DFT-HSE06 predicts that a (11-20) slab of RuAgCu2 (P3m1, trigonal) (5.3 Å thick film) has a computed band gap E_g of 0.00 eV.

DFT-HSE06 predicts that a (110) slab of HfZr2TiN4 (P4mm, tetragonal) (6.7 Å thick film) has a computed band gap E_g of 0.00 eV.

SCAN+rVV10 gives a two-dimensional crystal of Bi5SbSe3Te6 (Cm, monoclinic) (thickness 1 layer) a computed band gap E_g of 0.84 eV.

r2SCAN+rVV10 gives Au2CuPbTe4 (Fmm2, orthorhombic) a computed band gap E_g of 0.00 eV.

DFT-r2SCAN gives a (001) slab of TaW3Si8 (C2/m, monoclinic) (4.0 Å thick film) a computed band gap E_g of 0.00 eV.

DFT-HSE06 gives the (100) surface of Zr2Sn (P4/nmm) (10.2 Å film) a computed band gap E_g of 0.00 eV.

HSE06+D3 gives a two-dimensional crystal of BiSbTe3 (Pmn2_1, orthorhombic) (thickness 1 layer) a computed band gap E_g of 1.25 eV.

DFT-HSE06 gives V6B3C (C2/m, monoclinic) a computed band gap E_g of 0.00 eV.

HSE12s gives a (10-10) slab of Sc3PtZn3Si2 (P-62m, hexagonal) (22.5 Å thick film) a computed band gap E_g of 0.00 eV.

r2SCAN+D3(BJ)-ATM gives a (110) slab of CaYCu2Ga4 (Amm2, orthorhombic) (8.9 Å thick film) a computed band gap E_g of 0.00 eV.

HSEsol predicts that Hg3S2Te (Cc, monoclinic) has a computed band gap E_g of 0.00 eV.

HISS predicts that KCuCl2 (R-3m, rhombohedral) has a computed band gap E_g of 5.55 eV.

As measured, bulk IrSn4 (I41/acd) has a band gap of 0 eV (a metal, no gap). DFT-HSE06 predicts that a (010) slab of PtSn4-type IrSn4 (11.5 Å thick film) has a computed band gap E_g of 0.00 eV.

HSE12s predicts that the (001) surface of Ir2RhAl8 (Immm) (11.4 Å film) has a computed band gap E_g of 0.00 eV.

DFT-r2SCAN predicts that a (100) slab of Mn2Zr2CGe2 (I4/mmm, tetragonal) (3.8 Å thick film) has a computed band gap E_g of 0.00 eV.

DFT-HSE06 predicts that Au2Ga2Sb (P63/mmc) has a computed band gap E_g of 0.00 eV.

DFT-r2SCAN gives a (11-20) slab of KPrO2 (R-3m, rhombohedral) (3.6 Å thick film) a computed band gap E_g of 0.66 eV.

N12 gives a (110) slab of YbIr (Pm-3m, cubic) (6.9 Å thick film) (remark: 4f levels left out) a computed band gap E_g of 0.00 eV.

DFT (LDA) predicts that a two-dimensional crystal of BiSe2 (C2/m, monoclinic) (thickness 1 layer) has a computed band gap E_g of 1.06 eV.

DFT-HSE06 gives Hf3TiNi4Ga2Bi2 (C2, monoclinic) (remark: doubtful) a computed band gap E_g of 0.54 eV.

WC gives a (101) slab of Zr4TiZn (P4/mmm, tetragonal) (12.0 Å thick film) a computed band gap E_g of 0.00 eV.

DFT-HSE06 predicts that a (100) slab of LaHf2Ir2 (I4/mmm, tetragonal) (4.5 Å thick film) has a computed band gap E_g of 0.00 eV.

DFT-PBEsol predicts that a (110) slab of BiTeS (C2/m, monoclinic) (12.3 Å thick film) has a computed band gap E_g of 0.00 eV.

DFT-HSE06 predicts that In2GaAl2Sb5 (I-4m2, tetragonal) has a computed band gap E_g of 1.00 eV.

HSEsol gives a (001) slab of Pt2Ni8Ga (C2/m, monoclinic) (10.9 Å thick film) a computed band gap E_g of 0.00 eV.

HISS+SOC gives a sheet of HfSeHBr (R3m) (1 layer) a computed band gap E_g of 3.13 eV.

rSCAN predicts that Zr2WMo3 (R-3m, rhombohedral) has a computed band gap E_g of 0.00 eV.

DFT (LDA) predicts that Sn2Se3Te (Cc, monoclinic) has a computed band gap E_g of 0.00 eV.

DFT-HSE06 predicts that Ru2Ni3Al2Si3 (Amm2, orthorhombic) has a computed band gap E_g of 0.00 eV.

When bulk Ge2SSe (alloy, Pnma) is measured, the band gap is 1.28 eV (optical absorption). HSE06@PBE gives a two-dimensional crystal of Ge2SSe (Pmc2_1, orthorhombic) (2 layers thick) a computed band gap E_g of 1.66 eV.

DFT-HSE06 gives a (11-20) slab of InTeS2 (R-3m, rhombohedral) (5.7 Å thick film) a computed band gap E_g of 0.00 eV.

HSEsol predicts that a (110) slab of Zr3Au2In (P4/mmm, tetragonal) (8.7 Å thick film) has a computed band gap E_g of 0.00 eV.